Calculated properties

Calculations on BaSeO3 [P2_1/m] with r²SCAN+rVV10 yield a density ρ of 5.14 g/cm³, a decomposition energy ΔEd (compound minus competing phases) of -142 meV atom⁻¹ and a cohesive energy Ec of 4.82 eV/atom.

Calculations on BaCa2RhO5 (barium calcium rhodium oxide) [Immm] with DFT (r2SCAN) yield a B0 of 131 GPa.

With r²SCAN, for the best-conducting or the mean polarisation, we obtain for Tm6Ni2Ge [Immm] a lowest plasmon excitation energy (polarization-averaged or polarized along the best-conducting direction) of 14.23 eV.

With isotropic Eliashberg theory in r²SCAN, we obtain for LiSc2O3 (lithium scandium oxide) [Cmmm] a r2SCAN-based critical temperature within the isotropic Migdal–Eliashberg formalism of 1.9 K.

Calculations on the (401) surface of Ba3Cd2Bi2Sb2 (barium cadmium bismuth antimonide) [C2/m] with r²SCAN+rVV10 yield a γ_surf of 0.6 J m⁻².

With DFT (r2SCAN), we obtain for Ruddlesden-Popper Sr3Hf2O7 [Cmc2_1] a magnetic moment per atom of 0.0 Bohr magnetons per atom.

With r²SCAN+U, with HSE06's ε∞, we obtain for La3Mo2O10 (lanthanum molybdenum oxide) [P1] an ε(0) of 24.

With DFT (r2SCAN), we obtain for the (112) surface of intermetallic Sr2ZnAl7 [P-4m2] a WF of 3.8 eV.

With DFT (r2SCAN), we obtain for the (230) surface of MgAl2SiN4 [Pmn2_1] a γ_surf of 2.2 J m⁻².

Calculations on rocksalt-derived Mg2NbN3 [C2/m] with a calculation of effective masses (r²SCAN on HSE06's structure, without spin-orbit coupling) yield a m*_DOS,e of 0.51 m_e, a hole density-of-states effective mass of 1.32 m_e, an average effective mass of holes of 0.78 m_e, a closest approach in energy of the next band to the lowest conduction band in the vicinity of the CBM of 1.07 eV, a lightest principal electron mass of 0.33 m_e and an effective electron mass mn* in the direction of largest mass of 1.29 m_e.

Calculations on MgAl2GeN4 [I-42m] with DFT (r2SCAN) yield a density ρ of 3.89 g/cm³, a decomposition energy ΔEd (compound minus competing phases) of 37 meV atom⁻¹ and a cohesive energy Ec of 5.13 eV/atom.

With hybrid DFT (HSE06), we obtain for LiNb3O8 (lithium niobium oxide) [P2_1/c] a cell volume per atom of 11 Å³/atom. In the lab, it shows a volume of 11.39 Å³/atom (diffraction).

Calculations on In2Te5 (indium telluride) [C2/m] with HSE06, on the structure from r²SCAN+rVV10 yield an ε∞ (HSE06) of 11.75.

Calculations on the (210) surface of In5Se8 (indium selenide) [F-43m] with r²SCAN+rVV10 (remark: perhaps lowered by a distortion) yield a γ_surf of 0.3 J m⁻².

Calculations on MnFe8 [I4/mmm] with DFT (r2SCAN) yield a cell volume per atom of 12 Å³/atom.

With DFT (r2SCAN), we obtain for rock-salt PrN a shear modulus of 97 GPa and a Young's modulus of 238 GPa.

Calculations on intermetallic Cu2TiAl [Fm-3m] (start: r²SCAN) with G0W0 from r²SCAN yield a Fermi-level renormalisation factor Z from single-shot GW on r²SCAN of 0.65, a band narrowing at EF from r2SCAN to G0W0 of 4 % and a G0W0 occupied bandwidth (r2SCAN starting point) of 10.29 eV.

Calculations on TiB (titanium boride) [Pnma] with DFT (r2SCAN) yield a shear modulus of 202 GPa and a Young's modulus of 462 GPa. In experiments on it, the Young's modulus is 467 GPa.

Calculations on AgZn2GaSe4 (silver zinc gallium selenide) [I-42m] with AMSET (on HSE06's bands) yield an electron mobility (μe) in the PD of 505.3 cm² V⁻¹ s⁻¹ and a hole mobility in the photodiode of 38.9 cm² V⁻¹ s⁻¹.

With r²SCAN+rVV10, we obtain for NiAs-type BeTe [P6_3/mmc] a B0 of 71 GPa. When BeTe (F-43m) is measured, the bulk modulus is 66.8 GPa.

Calculations on Ag2CdGeTe4 [I-42m] with DFT (r2SCAN) yield a density ρ of 5.86 g/cm³, a decomposition energy ΔEd (compound minus competing phases) of 1 meV atom⁻¹ and a cohesive energy Ec of 2.68 eV/atom.

Calculations on ordered ZnGe0.5Si0.5N2 [Pmn2_1] with hybrid DFT (HSE06) yield a calculated E_gap of 3.5 eV.

With Boltzmann equation in r²SCAN, we obtain for ordered Al2CSe0.5S0.5 [I-4] a Wigner coherence term as a fraction of the total lattice thermal conductivity at 300 K (r2SCAN, Boltzmann transport) of 0.29 %, a κph anisotropy (most conductive over least conductive direction) at T = 300 K in r2SCAN of 1.07, a smallest principal value of the lattice thermal conductivity tensor at 300 K calculated with the r²SCAN functional of 32.61 W/mK, an average frequency-normalised phonon broadening at 300 K at the r2SCAN level of 0.4 % and a Tr(κL)/3 at 300 K from DFT (r2SCAN) and the Boltzmann transport equation of 33.40 W/mK.

Calculations on ZnInON [Pca2_1] with evGW0 yield a calculated E_gap of 1.4 eV.

Calculations on the (100) surface of MgCd2Se2S [Cmc21] with DFT (r2SCAN) yield an ionization energy of 6.5 eV.

Calculations on ZnBe2Te3 (zinc beryllium telluride) [Imm2] (temperature: 600, bands: hse06, carriers: holes, doping: 19) with AMSET without the carriers' screening of phonons (r²SCAN's bands fitted to HSE06's, with spin-orbit coupling) yield an AMSET-predicted Seebeck coefficient α at nh = 10¹⁹ cm⁻³ and T = 600 K of 344 uV/K, a (S²σ)_max for hole doping (AMSET, T = 600 K) of 16.5 μW/(cm K²), a peak thermoelectric power factor (PF) for holes along the most favorable axis calculated with AMSET at 600 K of 18.6 μW/(cm K²), an AMSET p-type PF_best/PF_worst at 600 K and the optimal doping for the best axis of 1.2 and a maximum p-type thermoelectric figure of merit at 600 K (assumed κL) of 0.61.

With r²SCAN+D4, for the best-conducting or the mean polarisation, we obtain for intermetallic Pt5Ag7 [Pm] (remark: above a zero of ε1 at 6.99 eV that is too damped to count) a lowest plasmon excitation energy (polarization-averaged or polarized along the best-conducting direction) of 22.76 eV.

With DFT (r2SCAN), we obtain for Sr4PtO6 (strontium platinum oxide) [R-3c] a density ρ of 6.52 g/cm³, a decomposition energy ΔEd (compound minus competing phases) of -83 meV atom⁻¹ and a cohesive energy Ec of 5.21 eV/atom.

Calculations on YAlO3 perovskite (temperature: 300) with hybrid DFT (HSE06) yield a highest principal lattice thermal conductivity at 300 K from the Peierls–Boltzmann equation with the HSE06 hybrid functional of 11.88 W/mK, an average isotopically pure lattice thermal conductivity at 300 K (BTE, HSE06) of 10.98 W/mK, a proportion of heat-carrying phonon scattering due to 4-phonon interactions at 300 K (Peierls-Boltzmann equation, HSE06 hybrid functional) of 3.6 %, a κ-weighted median phonon MFP (HSE06, BTE, 300 K) of 73.1 nm, a 300 K lattice thermal conductivity (LTC) along a from the Peierls–Boltzmann equation using HSE06 of 9.56 W/mK and a BTE-calculated LTC along the b axis at 300 K using HSE06 of 11.88 W/mK. In the lab, it shows a thermal conductivity of 11 W/(m K) (orthorhombic, single crystal, 300 K, undoped).

Calculations on Cs6Hg4Cd [P63mc] with r²SCAN+rVV10 yield a cell volume per atom of 51 Å³/atom.

With Boltzmann equation in the hybrid HSE06, we obtain for ordered CdTe0.8S0.2 [R3m] a HSE06 BTE fraction of phonon thermal conductivity arising from intermode tunneling at 300 K of 2.66 %, a ratio of κL along the most conductive direction to that along the least conductive at 300 K (Boltzmann transport, HSE06) of 1.01, a min. principal κL (300 K, BTE, HSE06) of 3.99 W/mK, a mean relative phonon linewidth at 300 K (BTE, HSE06) of 3.34 % and a HSE06 lattice thermal conductivity κ_lat at 300 K, averaged over x, y and z of 4 W/mK.

With r²SCAN+rVV10, we obtain for InGeTe [R-3m] a MFP below which phonons contribute 50% of κ_lat at 300 K (r²SCAN, BTE) of 85.6 nm and a four-phonon (4ph) share of scattering among the phonons responsible for heat transport at 300 K from the Peierls–Boltzmann equation in r2SCAN of 17.3 %.